When GaIn3Te2S2 [Cm] is calculated with rVV10 (remark: doubtful: the gap is so narrow that the bands may be inverted), the hole effective mass (harmonic mean over directions) is 0.317 m_0.
We ran SevenNet-0 (machine-learned potential) on TiZr5O3 [P31m] and found that its isotropic aggregate VS is 2.387 km s⁻¹ and its θD^el is 327.1 K.
When CuPt2Ag [Pmmm] is calculated with hybrid DFT (HSE06), the N(E) within ~0.2 eV of EF is 0.378 states/eV per atom and the average band velocity magnitude at EF is 7.984 10⁵ m/s.
We ran HISS on kusachiite (CuBi2O4) (remark: not the ground state) and found that its cell volume per atom is 15.1 Å³ per atom. Measurements on CuBi2O4 (P4/ncc) find a volume of 14.90 Å³/atom (diffraction).
When LaAuSb2 [P4/nmm] is calculated with DFT (PBEsol) (remark: doubtful), the N(E) within ~0.2 eV of EF is 0.302 states/eV per atom.
We ran DFT (r2SCAN) on Cd3HgS3Te [Cm] and found that its highest phonon frequency at q = 0 for the cell used in the calculation is 275.6 cm⁻¹.
When XeBr2 [I4/mmm] is calculated with GLLB-SC, the calculated min. direct gap is 3.988 eV.
When Y5Co4Cu [P4/mmm] is calculated with DFT (PBEsol), the C13 is 59.01 GPa, the C33 is 164.2 GPa, the C44 is 36.90 GPa, the maximum spin magnetic moment on a single atom is 0.586 μ_B, the isotropic Poisson ratio (VRH) is 0.297 and the longitudinal wave speed cL in a polycrystal is 4.668 km s⁻¹.
We ran HSE12 on InZnAgCu [F-43m] and found that its N(E) within ~0.2 eV of EF is 0.149 states/eV per atom.
We ran revTPSS on PbRbSbBr2Cl4 [C2] and found that its hole effective mass (harmonic mean over directions) is 3.805 m_0.
When WGeSi [Cmmm] is calculated with hybrid DFT (HSE06), the calculated energy gap is 0.00 eV.
When Ni2Ti [Cmcm] ([010] axis strained uniaxially by +2%) is calculated with MEAM (force field) (remark: doubtful: it relaxed to a cell whose proportions differ from the given one's by over 8%), the frequency of the lowest Γ-point optical mode (negative values denote imaginary frequencies) is 123.8 cm⁻¹.
When RhKCs2H6 [Fm-3m] is calculated with DFT (PBEsol), the cell volume per atom is 16.7 Å³ per atom.
When Ge2Sn3Si2C [Amm2] is calculated with SCAN+rVV10, the cell volume per atom is 22.9 Å³ per atom.
We ran r²SCAN+D3(BJ) on Hf3S3Se2Te [P3m1] (+0.75% biaxial strain in the (0001) plane) (remark: without LO-TO splitting) and found that its highest-frequency Γ mode without LO–TO splitting is 313 cm⁻¹.
We ran MACE-MPA-0 (machine-learned potential) on V2CSi [Pmn2_1] and found that its isotropic shear modulus μ (Hill approximation) is 73.24 GPa, its E_VRH is 192.5 GPa, its isotropic Poisson ratio (VRH) is 0.314, its longitudinal wave speed cL in a polycrystal is 7.299 km s⁻¹, its isotropic aggregate VS is 3.802 km s⁻¹ and its θD^el is 559.0 K.
We ran LDA+U on CoPdNiCs2S4 [C2/m] and found that its maximum spin magnetic moment on a single atom is 2.000 μ_B.
We ran DFT (PBEsol) on Cu2TaTi [P2/m] and found that its formation enthalpy is 0.18 eV/atom.
When RuIr [Pmmn] is calculated with r²SCAN+rVV10, the calculated energy gap is 0.00 eV.
When Sc2Se2Te [Immm] is calculated with r²SCAN+rVV10, the calculated energy gap is 1.01 eV.
We ran AM05 on cubic diamond (C) ([110] axis strained uniaxially by -1.5%) and found that its E(ε) − E(0) is 4.887 meV atom⁻¹ and its uniaxial stress (tension positive) is -18.37 GPa.
We ran DSH on InSe [C2/m] ((100) biaxial strain, ε = -0.75%) and found that its calculated energy gap is 2.16 eV. When unstrained InSe (phase not stated) is measured, the band gap is 1.23 eV (single crystal, 298 K, indirect).
When GaNbTiC [P-3m1] is calculated with SCAN+rVV10, the formation enthalpy is -0.76 eV/atom.
We ran hybrid DFT (HSE06) on CsSnH [Ama2] (+2.25% shear strain between [010] and [100]) (remark: without LO-TO splitting) and found that its highest-frequency Γ mode without LO–TO splitting is 1570 cm⁻¹.
When SrPbF6 [Fm-3m] is calculated with DFT (r2SCAN) (remark: doubtful), the hole effective mass (harmonic mean over directions) is 5.880 m_0.
When SrSiF [R-3m] is calculated with HISS, the calculated min. direct gap is 2.030 eV.
When chalcopyrite CdGeP2 [I-42d] ([001] axis strained uniaxially by -0.5%) is calculated with DFT (r2SCAN), the frequency of the lowest Γ-point optical mode (negative values denote imaginary frequencies) is 64.59 cm⁻¹.
When InLiS2 [I4/mcm] is calculated with DFT (LDA), the calculated min. direct gap is 1.691 eV. In experiments on InLiS2 (Pna21), the band gap is 3.56 eV (298 K).
We ran DFT (PBEsol) on Ga4In3NAs6 [Cm] and found that its bulk modulus B is 69 GPa.
When 1T-ZrTe2 [P-3m1] (+4.5% uniaxial strain along [1-100]) is calculated with r²SCAN+D3(BJ), the N(E) within ~0.2 eV of EF is 0.186 states/eV per atom, the average band velocity magnitude at EF is 3.488 10⁵ m/s, the E(ε) − E(0) is 12.75 meV atom⁻¹ and the uniaxial stress (tension positive) is 2.982 GPa.
When InTlFr2I6 [Fm-3m] is calculated with PET-MAD-S 1.6+D3(BJ) (machine-learned potential) (remark: without LO-TO splitting), the highest-frequency Γ mode without LO–TO splitting is 135 cm⁻¹.
We ran hybrid DFT (HSE06) on AgCd2Fe [P4/mmm] ((001) biaxial strain, ε = +3%) (remark: doubtful) and found that its frequency of the lowest Γ-point optical mode (negative values denote imaginary frequencies) is 76.19 cm⁻¹.